r²SCAN gives Cs₄ZnCdSb₂H₂ (space group Pm, No. 6) a volume of 37.7 Å³/atom.
PET-OMat-S (machine-learned potential) gives BaVAs2O8 (space group C2/m) a volume of 15.4 Å³/atom. Measurements on BaVAs2O8 (P21/c) find a volume of 13.99 Å³/atom (diffraction).
RPA@r²SCAN gives YNi₅Al₂ (space group I4/mmm, No. 139) a formation energy of -0.43 eV/atom.
GGA-PBEsol predicts that CsCoCl3 (space group P63/mmc) (+2.25% biaxial strain in the (0001) plane, other dimensions held) has a density of states within about 0.2 eV of the Fermi level of 0.882 states/eV per atom, a spin polarisation near the Fermi level of -98.65 %, a largest spin moment on one atom of 2.437 μB, an energy relative to the unstrained cell of 2.605 meV/atom and a mean in-plane stress, positive in tension of 0.813 GPa. When CsCoCl3 (P63/mmc) is measured, the ordered moment is 3.11 μB (for Co, extrapolated to 0 K, by neutron diffraction, on a single crystal).
TASK predicts that Pb₄SnSe₃Te₂ (space group I4mm, No. 107) ((001)-plane biaxial strain: +1%) has a theoretical band gap of 1.14 eV.
GGA-PBEsol predicts that Tb6FeBi2 (space group P-62m) (remark: doubtful) has a volume of 26.5 Å³/atom.
r²SCAN gives Ta₂W₂Cu (space group I4/mmm, No. 139) a volume of 15.9 Å³/atom.
SevenNet-0 (machine-learned potential) predicts that OsSn₂ (space group Fmmm, No. 69) has a formation energy of 0.00 eV/atom.
PET-MAD-S 1.6 (machine-learned potential) gives Ti₂Pt₃ (space group Cmcm, No. 63) a bulk modulus of 171 GPa.
MACE-MPA-0 (machine-learned potential) gives monoclinic WO3 (space group P21/c) (+1.5% shear strain between [010] and [001]) (remark: doubtful: the cells may differ in a second way, such as a distortion that only some of them made, so their differences needn't come from the stated change) an energy relative to the unstrained cell of 0.343 meV/atom.
PET-OMat-S (machine-learned potential) gives Pb2STe (space group Cm) an energy relative to the C2/m order of -6.580 meV/atom.
MACE-MPA-0 (machine-learned potential) predicts that NiAs-type ScTe (space group P6₃/mmc, No. 194) (-2.4% axial strain in the [112̄0] direction) has a volume of 25.3 Å³/atom.
GGA-PBEsol predicts that Ti₂IrPtNi₂Tl₂ (space group P4̄m2, No. 115) has a volume of 15.4 Å³/atom.
GGA-PBEsol gives PdS₅ (space group C2/m, No. 12) a bulk modulus of 34 GPa.
DFT-LDA predicts that PbSb (space group R3m, No. 160) has a volume of 35.1 Å³/atom.
r²SCAN gives RhGe (space group P6₃mc, No. 186) (remark: doubtful) a formation energy of 0.01 eV/atom. Experimentally, RhGe (Pnma) has a formation enthalpy of -113.8 kJ/mol (direct synthesis calorimetry).